Simulation summary

According to r2SCAN, ordered Cd0.125Zn0.875O in P3m1 has a unit-cell edge length a of 3.265 Å, a cell length c of 21.32 Å, a crystal density of 5.891 g/cc and a mean NN distance of 1.979 Å.

At the PBEsol level, Nb5Cr in Cmmm (under biaxial strain of -3.6% in the (010) plane) shows a cell volume per atom of 16 A^3/atom.

According to rev-vdW-DF2, α-MgCl2 has a cell volume per atom of 22 A^3/atom. In the lab, MgCl2 (R-3m) shows a volume of 21.88 Å³/atom (diffraction).

According to optB88-vdW, Li2LaRhO4 in P2/m has an orientationally averaged effective hole mass (harmonic average) of 3.602 m_e.